crystal, symmetry, system, functional, result, lab value
anti-ThCr2Si2-type Er₂BiO₂, -, at p = 4 GPa, DFT (PBEsol), V/N 19 Å³ per atom, -
α-quartz SiO₂, -, biaxially strained by -0.5% in the (0001) plane, DFT (PBEsol), calculated smallest direct gap 6.050 eV, "unstrained SiO2 (P42/mnm): optical gap = 8.75 eV (single crystal, 290 K, optical absorption threshold)"
mullite-type Bi₂Al₄O₉, -, biaxially strained by -1% in the (001) plane, PBE+D3(BJ), calculated smallest direct gap 2.661 eV, -
BaFCl, P4/nmm, +0.75% biaxial strain in the (001) plane, DFT (PBEsol), (001) out-of-plane strain -0.846 %, -
rhombohedral Ti₂O₃, R-3m, -, DFT (PBE), lattice parameter a 6.207 angstrom; c 10.57 angstrom; theoretical density 2.029 g/cc; average distance from each atom to its closest neighbor 1.821 angstrom; distance from titanium to the closest atom in its first coordination shell 1.821 angstrom; longest center-to-vertex distance in the Ti coordination polyhedron 1.821 angstrom, "Ti2O3 (corundum, R-3c): density = 4486 kg/m³, or 4.486 g/cm³ (calculated density)"
trigonal Zn₂PCl, P3m1, -, PBE+D3(BJ), V/N 22 Å³ per atom, -
hcp Ni, -, biaxially strained by -2.4% in the (11-20) plane, r2SCAN meta-GGA, total magnetic moment per atom 0.7 μ_B/atom, unstrained Ni (Fm-3m): saturation moment per atom = 0.6 μB (bulk value)
trigonal ordered Ga₀.₂₅Al₀.₇₅N, P3m1, -, DFT (PBEsol), calculated electronic band gap 3.2 eV, "Ga0.25Al0.75N (alloy, wurtzite, P63mc): band gap = 5.25 eV (film, 300 K, deep-UV photoluminescence)"
tetragonal TaWAl₆, P4/mmm, -, DFT (PBE), V/N 16 Å³ per atom, -
monoclinic HfZr₂TiSi₄, Pm, -, DFT (PBE), E_f -0.9 eV per atom, -
Mg4ZnO5, I4/mmm, -, PW91, hole conductivity effective mass (directional harmonic mean) 0.843 mₑ, -
orthorhombic MnFe₂Pd₂Ni₇, Pmm2, -0.8% uniaxial deformation along [010], DFT (PBE), V/N 12 Å³ per atom, -